Experimentally, As2HgO6 (P-31m) has a volume of 11.28 Å³/atom (293 K, diffraction).
Task: estimate the r2SCAN+rVV10 result for As2HgO6 (#162).
Answer: cell volume per atom 11.4 Å³/atom

Q: What does HSE06 give for Ag2Se4W (#121)?
A: The theoretical band gap Eg is 1.51 eV.

Task: estimate the r2SCAN+U result for FeHMnO4 (#6).
Answer: cell volume per atom 8.7 Å³/atom

Q: What does HSEsol give for CsTlWO4 (Cm)?
A: The theoretical band gap Eg is 4.74 eV.

When BeCO3 (phase not stated) is measured, the formation enthalpy is -234.6 kcal/mol (298 K).
Task: estimate the r2SCAN result for beryllium carbonate (BeCO3) (#33).
Answer: formation energy per atom -2.02 eV/atom

Q: What does r2SCAN+U give for F6FePdRb (#129)?
A: The formation energy per atom is -2.35 eV/atom.

Task: estimate the r2SCAN+U+rVV10 result for manganese tellurite (MnTeO3) (#62).
Answer: formation energy per atom -1.55 eV/atom

Q: What does r2SCAN give for Pd2Te3Tl (#164)?
A: The lowest intraband plasma frequency over all polarization directions is 0.94 eV, the largest principal plasma frequency is 1.00 eV, the vF (rms) is 4.06 10⁵ m/s, the bulk resistivity times mean free path, ρ0λ is 224.0 10⁻¹⁶ Ω m², the minimum ρλ over the transport axes is 196.4 10⁻¹⁶ Ω m² and the product of bulk resistivity and mean free path along the least favourable axis is 240.9 10⁻¹⁶ Ω m².

As measured, NaH4BO4 (triclinic, P-1) has a density of 1.91 g/cm³ (specific gravity).
Q: What does r2SCAN+rVV10 give for sodium metaborate dihydrate (NaH4BO4) (#88)?
A: The ρ_calc is 2.22 g/cm3, the formation energy with respect to competing phases is 67 meV atom⁻¹ and the cohesive energy is 4.40 eV/atom.

Q: What does PBE give for CGa3Ta3V2 (#193)?
A: The cell volume per atom is 14.3 Å³/atom.

Q: What does r2SCAN give for GaMg2Rh (#216)?
A: The cell volume per atom is 15.7 Å³/atom.

Task: estimate the r2SCANh result for Lu3O7Ta (#2).
Answer: cell volume per atom 12.7 Å³/atom

Task: estimate the r2SCAN result for FLi3O (#161).
Answer: cell volume per atom 8.9 Å³/atom

Task: estimate the r2SCAN+U+rVV10 result for Cl5CrK3 (#15) (remark: the magnetic order is undecided).
Answer: total magnetic moment per atom 0.44 Bohr magnetons per atom

Task: estimate the r2SCAN result for EuIr2P2 (#139).
Answer: ρ_calc 11.03 g/cm3, formation energy with respect to competing phases 127 meV atom⁻¹, cohesive energy 5.60 eV/atom and DOS at the Fermi level 0.40 per eV per atom

Q: What does r2SCAN+U give for Mg5O8V3 (#3)?
A: The total magnetic moment per atom is 0.00 Bohr magnetons per atom.

Experimentally, NiPS3 (C2/m) has a band gap of 1.6 eV.
Task: estimate the HSE06 result for NiPS3 (C2/m).
Answer: theoretical minimum vertical gap between the valence and conduction bands 3.05 eV

Task: estimate the HSEsol result for FILu2O2 (#129).
Answer: theoretical band gap Eg 4.08 eV

Q: What does r2SCAN give for Fe7Ge (#225)?
A: The ρ_calc is 7.90 g/cm3, the formation energy with respect to competing phases is 82 meV atom⁻¹, the cohesive energy is 4.54 eV/atom and the DOS at the Fermi level is 0.64 per eV per atom.

Task: estimate the HSE06 result for AsNOTh2 (#65).
Answer: theoretical minimum vertical gap between the valence and conduction bands 1.23 eV, theoretical band gap including spin-orbit coupling 1.04 eV, ρ_calc 9.66 g/cm3 and formation energy with respect to competing phases 22 meV atom⁻¹

Q: What does r2SCAN give for Be3NiU2 (#194)?
A: The formation energy per atom is -0.05 eV/atom.

Q: What does DD-RSH-CAM with spin-orbit coupling give for bismuth telluride chloride (BiTeCl) (#186)?
A: The theoretical Eg^dir − Eg (DD-RSH-CAM) is 0.04 eV.

Task: estimate the PBE result for PRe3 (#121).
Answer: shear modulus 77 GPa and E-modulus 212 GPa

Q: What does RPBE give for half-Heusler PtSbSc (compare: mixture)?
A: The RPBE band gap is 0.51 eV.

Task: estimate the PBEsol+DMFT at 1200 K with a fixed double counting, paramagnetic result for Mn2Co4InSb (P4/mmm) (double counting: fixed, kelvin: 1200).
Answer: theoretical paramagnetic-phase band gap from dynamical mean-field theory 0.0 eV, largest screened local moment along one axis from paramagnetic DMFT 3.5 μ_B and largest single-axis instantaneous local moment from dynamical mean-field theory 3.64 μ_B

Task: estimate the HSE06 result for AgCsO3Ti (#15).
Answer: theoretical minimum vertical gap between the valence and conduction bands 3.19 eV, ρ_calc 4.76 g/cm3 and formation energy with respect to competing phases 30 meV atom⁻¹

Q: What does r2SCAN+rVV10 give for I9K10 (#12)?
A: The largest atomic magnetic moment is 0.02 μ_B.

Measurements on Ag3As2K3 (R-3m) find a volume of 27.64 Å³/atom (diffraction).
Task: estimate the r2SCAN result for Ag3As2K3 (#166).
Answer: cell volume per atom 27.6 Å³/atom

Q: What does r2SCAN give for KLa2NbO6 (P-31m) (no spin)?
A: The cell volume per atom is 21.3 Å³/atom.

Q: What does HSE06 give for Cs2(OH)2·H2O (Pmm2)?
A: The theoretical band gap Eg is 4.92 eV.

Task: estimate the r2SCAN result for F12Li2Ni3 (#2).
Answer: cell volume per atom 10.6 Å³/atom

Q: What does r2SCAN give for U4FeSi3 (I4/mcm)?
A: The total magnetic moment per atom is 0.00 Bohr magnetons per atom.